We ran PBEsol on β-Sn [I41/amd] (at 2 GPa) and found that its resistivity from phonons at 300 K (in the basal plane) is 7.373 μΩ cm, its resistivity from phonons at 300 K (along c) is 11.61 μΩ cm, its electron-phonon coupling constant λ is 0.690 and its electrons' mean free path at 300 K is 10.62 nm. In experiments on Sn (I41/amd) at ambient pressure, the resistivity is 13.1 μΩ cm (single crystal, along c, at normal temperature) and the electron–phonon coupling constant is 0.6 (by McMillan's formula, inverted McMillan formula from Tc and the Debye temperature). In experiments on Sn (β, I41/amd) at ambient pressure, the resistivity is 9.9 μΩ cm (single crystal, in the basal plane, 298 K).

We ran PBEsol on VMoN [I4_1md, No. 109] and found that its resistivity from phonons at 300 K (in the basal plane) is 31.91 μΩ cm, its resistivity from phonons at 300 K (along c) is 31.41 μΩ cm, its electron-phonon coupling constant λ is 0.399 and its electrons' mean free path at 300 K is 5.059 nm.

We ran PBEsol on Os [P63/mmc] (-1.6% biaxial strain in the (0001) plane) and found that its resistivity from phonons at 300 K (in the basal plane) is 6.643 μΩ cm, its resistivity from phonons at 300 K (along c) is 5.211 μΩ cm, its electron-phonon coupling constant λ is 0.394 and its electrons' mean free path at 300 K is 9.611 nm. When unstrained Os (P63/mmc) is measured, the electron–phonon coupling constant is 0.4. When unstrained Os (hcp, P63/mmc) is measured, the resistivity is 9.5 μΩ cm (273 K). When unstrained Os (hexagonal close packed, P63/mmc) is measured, the resistivity is 9.5 μΩ cm (293 K).

We ran r2SCAN on tungsten (W) [Im-3m, No. 229] (-3% biaxial strain in the (001) plane) and found that its resistivity from phonons at 300 K (in the basal plane) is 4.778 μΩ cm, its resistivity from phonons at 300 K (along c) is 5.224 μΩ cm, its electron-phonon coupling constant λ is 0.298 and its electrons' mean free path at 300 K is 17.94 nm. In the lab, unstrained W (Im-3m) shows an electron–phonon coupling constant of 0.28 (by McMillan's formula). In the lab, unstrained W (bcc, Im-3m) shows a resistivity of 5.49 μΩ cm (293 K) and a resistivity of 5.65 μΩ cm (293 K).

When ScAu2 [I4/mmm, No. 139] is calculated with PBEsol, the resistivity from phonons at 300 K (in the basal plane) is 9.100 μΩ cm, the resistivity from phonons at 300 K (along c) is 10.86 μΩ cm, the electron-phonon coupling constant λ is 0.161 and the electrons' mean free path at 300 K is 17.27 nm.

We ran r2SCAN on VNbN2 [P-6m2, No. 187] (on the lattice of HfNbN2) and found that its resistivity from phonons at 300 K (in the basal plane) is 48.90 μΩ cm, its resistivity from phonons at 300 K (along c) is 44.43 μΩ cm, its electron-phonon coupling constant λ is 0.324 and its electrons' mean free path at 300 K is 5.612 nm.

When hcp calcium (started as Cmcm) is calculated with r2SCAN, the resistivity from phonons at 300 K (in the basal plane) is 9.112 μΩ cm, the resistivity from phonons at 300 K (along c) is 7.267 μΩ cm, the electron-phonon coupling constant λ is 0.140 and the electrons' mean free path at 300 K is 25.73 nm. Experimentally, Ca (Fm-3m) has a resistivity of 3.45 μΩ cm (298 K). Experimentally, Ca (fcc, Fm-3m) has a resistivity of 3.43 μΩ cm.

When YRu2Si2 [I4/mmm, No. 139] is calculated with PBEsol, the resistivity from phonons at 300 K (in the basal plane) is 18.98 μΩ cm, the resistivity from phonons at 300 K (along c) is 10.82 μΩ cm, the electron-phonon coupling constant λ is 0.288 and the electrons' mean free path at 300 K is 8.675 nm.

When AlAg [P3m1, No. 156] is calculated with PBEsol, the resistivity from phonons at 300 K (in the basal plane) is 8.740 μΩ cm, the resistivity from phonons at 300 K (along c) is 9.541 μΩ cm, the electron-phonon coupling constant λ is 0.418 and the electrons' mean free path at 300 K is 14.53 nm.

We ran r2SCAN on hexagonal tantalum diboride and found that its resistivity from phonons at 300 K (in the basal plane) is 11.68 μΩ cm, its resistivity from phonons at 300 K (along c) is 11.70 μΩ cm, its electron-phonon coupling constant λ is 1.114 and its electrons' mean free path at 300 K is 5.585 nm. Experiment gives TaB2 (P6/mmm) a resistivity of 14 μΩ cm (298 K, probably sintered sample).

We ran PBEsol on VNb2CN2 [P-6m2, No. 187] (on the lattice of TaNb2CN2) and found that its resistivity from phonons at 300 K (in the basal plane) is 15.72 μΩ cm, its resistivity from phonons at 300 K (along c) is 111.4 μΩ cm, its electron-phonon coupling constant λ is 0.257 and its electrons' mean free path at 300 K is 7.144 nm.

When CuAl3 [I4/mmm, No. 139] is calculated with r2SCAN, the resistivity from phonons at 300 K (in the basal plane) is 4.229 μΩ cm, the resistivity from phonons at 300 K (along c) is 4.887 μΩ cm, the electron-phonon coupling constant λ is 0.417 and the electrons' mean free path at 300 K is 14.52 nm.

When HfNbC2 [P4/nmm, No. 129] (2 + 2 superlattice) is calculated with PBEsol, the resistivity from phonons at 300 K (in the basal plane) is 40.29 μΩ cm, the resistivity from phonons at 300 K (along c) is 27.08 μΩ cm, the electron-phonon coupling constant λ is 0.817 and the electrons' mean free path at 300 K is 4.103 nm.

We ran PBEsol on NbSiAs [P4/nmm, No. 129] (-1.2% biaxial strain in the (001) plane) (remark: doubtful: the k-mesh, or the interpolation on it, may be too coarse) and found that its resistivity from phonons at 300 K (in the basal plane) is 29.09 μΩ cm, its resistivity from phonons at 300 K (along c) is 49.53 μΩ cm, its electron-phonon coupling constant λ is 0.148 and its electrons' mean free path at 300 K is 17.12 nm. In experiments on unstrained NbSiAs (P4/nmm), the resistivity is 410 μΩ cm (300 K).

When WTiN [R3m] (on the lattice of WMoN) is calculated with PBEsol, the resistivity from phonons at 300 K (in the basal plane) is 46.09 μΩ cm, the resistivity from phonons at 300 K (along c) is 33.55 μΩ cm, the electron-phonon coupling constant λ is 0.837 and the electrons' mean free path at 300 K is 2.460 nm.

When Al [Fm-3m] (-0.75% biaxial strain in the (001) plane) is calculated with PBEsol (remark: doubtful: the k-mesh, or the interpolation on it, may be too coarse), the resistivity from phonons at 300 K (in the basal plane) is 2.263 μΩ cm, the resistivity from phonons at 300 K (along c) is 2.240 μΩ cm, the electron-phonon coupling constant λ is 0.394 and the electrons' mean free path at 300 K is 24.02 nm. When unstrained Al (Fm-3m) is measured, the resistivity is 2.67 μΩ cm (bulk) and the electron–phonon coupling constant is 0.4. When unstrained Al (fcc, Fm-3m) is measured, the resistivity is 2.6 μΩ cm (273 K).

When fcc palladium (+0.75% biaxial strain in the (001) plane) is calculated with PBEsol, the resistivity from phonons at 300 K (in the basal plane) is 8.271 μΩ cm, the resistivity from phonons at 300 K (along c) is 8.518 μΩ cm, the electron-phonon coupling constant λ is 0.348 and the electrons' mean free path at 300 K is 7.438 nm. In experiments on unstrained Pd (Fm-3m), the resistivity is 10.73 μΩ cm (polycrystal, 298 K). In experiments on unstrained Pd (fcc, Fm-3m), the resistivity is 10.8 μΩ cm (273 K).

We ran r2SCAN on fcc copper (+1.6% biaxial strain in the (001) plane, other dimensions held) and found that its resistivity from phonons at 300 K (in the basal plane) is 1.871 μΩ cm, its resistivity from phonons at 300 K (along c) is 1.880 μΩ cm, its electron-phonon coupling constant λ is 0.135 and its electrons' mean free path at 300 K is 36.98 nm. Experimentally, unstrained Cu (Fm-3m) has an electron–phonon coupling constant of 0.08 (femtosecond pump-probe reflectivity). Experimentally, unstrained Cu (cubic, Fm-3m) has a resistivity of 1.68 μΩ cm (293 K). Experimentally, unstrained Cu (fcc, Fm-3m) has a resistivity of 1.7 μΩ cm (bulk).

We ran PBEsol on TiAl3-type NbGa3 and found that its resistivity from phonons at 300 K (in the basal plane) is 24.37 μΩ cm, its resistivity from phonons at 300 K (along c) is 22.97 μΩ cm, its electron-phonon coupling constant λ is 0.120 and its electrons' mean free path at 300 K is 25.39 nm.

When Nb2GaC MAX phase [P63/mmc] is calculated with PBEsol, the resistivity from phonons at 300 K (in the basal plane) is 16.78 μΩ cm, the resistivity from phonons at 300 K (along c) is 42.30 μΩ cm, the electron-phonon coupling constant λ is 0.387 and the electrons' mean free path at 300 K is 6.785 nm.

When TiHfC2 [I4_1/amd, No. 141] (on the lattice of TiTaC2) is calculated with PBEsol, the resistivity from phonons at 300 K (in the basal plane) is 13.20 μΩ cm, the resistivity from phonons at 300 K (along c) is 11.84 μΩ cm, the electron-phonon coupling constant λ is 0.181 and the electrons' mean free path at 300 K is 24.09 nm.

We ran PBEsol on Li3In2 [R-3m, No. 166] and found that its resistivity from phonons at 300 K (in the basal plane) is 10.10 μΩ cm, its resistivity from phonons at 300 K (along c) is 15.70 μΩ cm, its electron-phonon coupling constant λ is 0.314 and its electrons' mean free path at 300 K is 14.84 nm.

When ZrTi2N3 [P-3m1] is calculated with r2SCAN, the resistivity from phonons at 300 K (in the basal plane) is 21.26 μΩ cm, the resistivity from phonons at 300 K (along c) is 18.44 μΩ cm, the electron-phonon coupling constant λ is 0.749 and the electrons' mean free path at 300 K is 3.940 nm.

When HfZrNb2N4 [P-6m2, No. 187] (on the lattice of HfTaNb2N4) is calculated with PBEsol, the resistivity from phonons at 300 K (in the basal plane) is 26.91 μΩ cm, the resistivity from phonons at 300 K (along c) is 15.24 μΩ cm, the electron-phonon coupling constant λ is 0.381 and the electrons' mean free path at 300 K is 6.996 nm.